Formula  Symmetry  Case  Theory  Remark  Result  experiment
CsInCl₂  Cmcm, no. 63  fixed CsNaCl₂ cell  DFT-PBEsol  -  mean electron effective mass 0.66 electron masses  -
TaNb₂VO₁₀  Pm, no. 6  under an applied pressure of 1.5 GPa  PBE+U  -  mean electron effective mass 1.07 electron masses  -
orthorhombic BaCl2  Pnma  +0.75% biaxial strain in the (100) plane  r²SCAN+rVV10  -  computed band gap 5.53 eV  -
WMoS2Se2  P-6m2  -  rev-vdW-DF2  -  elastic constant C33 51.62 GPa; elastic constant C44 15.31 GPa  -
MoBr₆  Im-3m, no. 229  -  hybrid DFT (HSE06)  -  computed band gap 1.44 eV  -
HgZnCl₄  -  ultrathin sheet, +3% in-plane uniaxial strain perpendicular to the shortest lattice vector, other dimensions fixed  DFT-PBE  -  mean distance to the nearest neighbour 2.549 Å; height between the outermost atoms 2.813 Å; shortest distance from Zn to its first shell of neighbours 2.490 Å; longest distance from Zn to its first shell of neighbours 2.553 Å  -
Ca₂Br₃Cl  Pm, no. 6  uniaxial strain ε = -1.2% along [001]  revTPSS  -  mean electron effective mass 0.77 electron masses  -
SnGe₅  Imm2, no. 44  (100) in-plane biaxial strain of +1.6%  MACE-MPA-0 (machine-learned potential)  -  volume 25.6 Å³ per atom  -
NbAs₂  I4/mmm, no. 139  fixed NbSi₂ cell  SevenNet-l3i5 (machine-learned potential)  without LO-TO splitting  highest zone-center phonon frequency 284 cm⁻¹  unstrained NbAs2 (monoclinic, C2/m): highest zone-centre phonon = 300 cm⁻¹ (single crystal, 10 K, polarized Raman scattering)
RbLiS  P6₃/mmc, no. 194  fixed KLiS cell  PET-OMAD-S+D3(BJ) (machine-learned potential)  -  elastic constant C44 35.91 GPa; Poisson's ratio (Hill average) 0.274; longitudinal speed of sound in a polycrystal 4.926 km/s; transverse speed of sound in a polycrystal 2.749 km/s; elastic Debye temperature 331.5 K  -
Ge₅Si₇  P3m1, no. 156  uniaxial ε_[1-100] = +2%, ε⊥ = 0  DFT-PBEsol  -  energy relative to the unstrained cell 4.311 meV/atom; uniaxial stress, positive in tension 3.180 GPa  -
Ru₄GeSi₃  R3, no. 146  -  PET-OMat-S (machine-learned potential)  -  lowest optical phonon at the zone centre (negative if imaginary) 135.9 cm⁻¹  -
LiNaClBr  R3m, no. 160  (0001) in-plane biaxial strain of +1.5%  DFT-PBE  -  lattice constant a 4.012 Å; lattice constant c 19.38 Å; density 2.679 g/cm³; mean distance to the nearest neighbour 2.767 Å; shortest distance from Cl to its first shell of neighbours 2.735 Å; longest distance from Cl to its first shell of neighbours 2.830 Å  -
Ba₂FeTaO₆  P4/mmm, no. 123  shear strain of +3% between the [001] and [110] directions  DFT (LDA)  -  net magnetic moment 0.32 μB per atom  -
AlNbO4  Imm2  +1% biaxial strain in the (001) plane  HSE06@PBE  -  computed smallest direct gap 5.714 eV  -
HfTaNb₂N₄  P3m1, no. 156  -  PET-MAD-S 1.6 (machine-learned potential)  -  formation energy -1.48 eV per atom  -
La₂AlInGeSi  Imm2, no. 44  -  PET-OMat-S (machine-learned potential)  -  volume 24.7 Å³ per atom  -
WMo3S8  Pmm2  -  HSE06@PBE  -  computed band gap 1.29 eV  -
MgHg₂Zn₅Te₈  P3m1, no. 156  -  DFT-PBE  doubtful: the gap is so narrow that the bands may be inverted  hole mass (harmonic mean over directions) 0.177 m_e  -
HfTiN₂  P4/mmm, no. 123  -  DFT-PBE  -  density of states within about 0.2 eV of the Fermi level 0.417 states/eV per atom; mean Fermi velocity 7.270 10⁵ m/s  -
ScBi₂FeO₆  R3, no. 146  uniaxial strain ε = +2.4% along [0001]  PBEsol+U  -  net magnetic moment 0.50 μB per atom  -
Cd₂GeSiO₆  R3, no. 146  uniaxial strain ε = +0.8% along [0001]  DFT-PBEsol  -  energy relative to the unstrained cell 0.445 meV/atom; uniaxial stress, positive in tension 1.628 GPa  -
AuIn₃  P6₃/mmc, no. 194  -  PBE+D3(BJ)  -  density 9.347 g/cm³; mean distance to the nearest neighbour 2.933 Å; lattice constant a 7.085 Å; lattice constant c 4.425 Å; mean distance from the In site to its 12 nearest neighbours 3.292 Å  -
VO₂(R)  -  AFM, alternating (101) planes  WC  -  net magnetic moment 0.00 μB per atom  -
Ti₂MoCu₃  P3m1, no. 156  -  PET-OMat-S (machine-learned potential)  -  volume 14.3 Å³ per atom  -
LiSbO₂  R-3m, no. 166  -  HSE06@PBE  -  computed smallest direct gap 2.175 eV  -
Li₂TaNbO₆  R3, no. 146  -  HSE06@PBE  -  computed smallest direct gap 6.065 eV  -
Ga₃AlO₆  R3, no. 146  (0001) in-plane biaxial strain of -3%  PET-OMAD-S (machine-learned potential)  -  volume 9.1 Å³ per atom  -
HfSSe  P3m1  -  PBE+D3(BJ)  -  volume 22.9 Å³ per atom  -
BeNiO₂  P3m1, no. 156  -  DFT-PBEsol  -  computed band gap 0.00 eV  -
WReS₃Se  -  ultrathin sheet  rVV10  -  density of states within about 0.2 eV of the Fermi level 0.539 states/eV per atom  -
Cd4SSe2Te  P3m1  -0.5% biaxial strain in the (0001) plane  hybrid DFT (HSE06)  -  computed smallest direct gap 0.602 eV  -